Computed values

orthorhombic AsGaInN [I2_12_12_1] / SevenNet-0 (machine-learned potential) / Debye characteristic temperature from elastic data 220.6 K
hexagonal ordered W0.5Mo0.5Se2 [P-6m2] / r2SCAN+rVV10 / theoretical Eg 1.03 eV; vs lab value: W0.5Mo0.5Se2 (monolayer, P63/mmc): optical gap = 1.57 eV (monolayer, 300 K, photoluminescence)
monoclinic ordered Hf0.5Ti0.5O2 [C2/m] / r2SCAN / volume 12.7 A^3/atom
tetragonal ordered Ga0.4Al0.6Sb [I-4m2], at 6 GPa / TPSS / volume 27.0 A^3/atom